Calculated properties

[GGA-PBEsol] delafossite ScCuO₂ (space group R3̄m), +2.4% uniaxial deformation along [0001]: calculated E_gap = 2.16 eV [observed: unstrained ScCuO2 (3-layer polytype, R-3m): optical gap 3.88 eV (powder, UV-vis absorption spectra)]
[HSEsol] rhombohedral magnesium germanium nitride (space group R3̄m), +1.6% [0001] uniaxial strain, lateral dimensions fixed: calculated E_gap = 3.26 eV [observed: MgGeN2 (Pna21): band gap 4.28 eV (film, optical transmittance)]
[HSE] tetragonal Ca₃ZrHf₂O₉ (space group P4/mmm): calculated E_gap = 5.10 eV
[GGA-PBEsol] monoclinic Sc₃AlN₄ (space group Cm), in the Ga₃AlN₄ lattice (remark: doubtful): calculated E_gap = 3.00 eV
[GGA-PBEsol] gallium telluride, atomically thin sheet, strained +1% along both in-plane axes: calculated E_gap = 1.47 eV
[PBE0@PBE] α-quartz silica, -1% uniaxial deformation along [0001]: calculated E_gap = 8.46 eV [observed: unstrained SiO2 (quartz, P3121): band gap 9.0 eV (approximate)]
[HSE06@PBE] BiBr3 (space group P6322), -4.5% biaxial strain in the (0001) plane: calculated E_gap = 2.36 eV
[r2SCAN+D3(BJ)] monoclinic AlB₄N₃As₂ (space group Cm), external pressure of 1 GPa: calculated E_gap = 0.73 eV
[HSE06@PBE] monoclinic MgSn₅O₆ (space group Cm), external pressure of 6 GPa: calculated E_gap = 0.61 eV
[HSE06@PBE] trigonal Cd₄Mg₂SeS₅ (space group P3m1): calculated E_gap = 1.87 eV
[GGA-PBEsol] orthorhombic LuYZrTa (space group Pmm2), -1.5% biaxial strain parallel to (001): calculated E_gap = 0.00 eV
[HSE06@PBE] monoclinic lithium metaborate (space group P2₁/c), -0.5% biaxial strain parallel to (001): calculated E_gap = 7.47 eV [observed: unstrained LiBO2 (P21/c): optical gap 7.56 eV (vacuum-UV transmission cutoff)]
[HSE] trigonal SbTe (space group P3̄m1) (remark: doubtful: the step to a band edge, which was taken from another method's bands, may not hold here): calculated E_gap = 0.00 eV
[HSE03] InGaTe2 (space group I4/mcm): calculated E_gap = 0.00 eV
[HSE03] MnSb₂F₁₂, atomically thin sheet: calculated E_gap = 4.38 eV
[HSEsol] ZrSn3S4Se4 (space group P3m1): calculated E_gap = 0.76 eV
[PBEsol+U] cubic Cu₂TiO₄ (space group Fd3̄m), external pressure of 10 GPa: calculated E_gap = 0.00 eV
[HSEsol] β-tin nitride (space group P6₃/m): calculated E_gap = 1.31 eV [observed: Sn3N4 (γ, spinel, Fd-3m): band gap 1.6 eV (direct, approximate)]
[SCAN] rhombohedral SiSn (space group R3m), -3% biaxial strain parallel to (0001): calculated E_gap = 0.49 eV
[HSEsol] orthorhombic PZT 50/50 (space group Pmm2), external pressure of 10 GPa (remark: doubtful: the result may have an error that comes from the set-up or the analysis): calculated E_gap = 3.38 eV
[PBEsol+D3(BJ)] monoclinic AuAg₇InBi (space group Pm): calculated E_gap = 0.00 eV
[HSE03] orthorhombic CsNC (space group Amm2): calculated E_gap = 5.53 eV
[GFN1-xTB (tight binding)] tungsten sulfoselenide, atomically thin sheet, uniaxial Δa/a0 = +1.5%, with a the shortest lattice vector: calculated E_gap = 1.99 eV
[GGA-PBEsol] Co10Pd5Ni (space group Pm), +1% uniaxial strain along [001]: calculated E_gap = 0.00 eV